Ti₂SnGeO₈ [Cmmm, No. 65]; PET-OMAD-S (machine-learned potential); cell volume per atom 10.6 Å3/atom
BePbPAs [I2₁2₁2₁, No. 24]; r²SCAN (remark: doubtful: the gap is so narrow that the bands may be crossed or inverted); calculated band-gap energy 0.06 eV
HfPt₂S₂Se₄ [C2/m, No. 12]; DFT-LDA (remark: doubtful: the gap is so narrow that the bands may be inverted); me* 0.58 mₑ
NiCu3Ag [Cm]; PET-OMat-S (machine-learned potential); isotropic aggregate VS 2.123 km s⁻¹; elastic-constant Debye temperature TD 304.9 K
Zr₂AuAg [P4mm, No. 99]; r²SCAN; basal-plane ρλ 12.73 10⁻¹⁶ Ω m²; ρλ along the c-axis 17.51 10⁻¹⁶ Ω m²
Pb₂Sn₂SeTe₃ [R-3m, No. 166]; MACE-MPA-0 (machine-learned potential); arithmetic mean of the Voigt and Reuss shear moduli 20.45 GPa; polycrystalline Young's modulus (Hill) 52.10 GPa; elastic constant C11 65.75 GPa; elastic constant C12 21.52 GPa; elastic constant C13 30.00 GPa; elastic constant C33 51.19 GPa
wurtzite InP; r²SCAN; cell volume per atom 25.7 Å3/atom; vs measured: InP (F-43m): volume 25.03 Å³/atom (diffraction)
Cs₂MoOCl₅ [I4mm, No. 107]; GGA-PBEsol; cell volume per atom 29.1 Å3/atom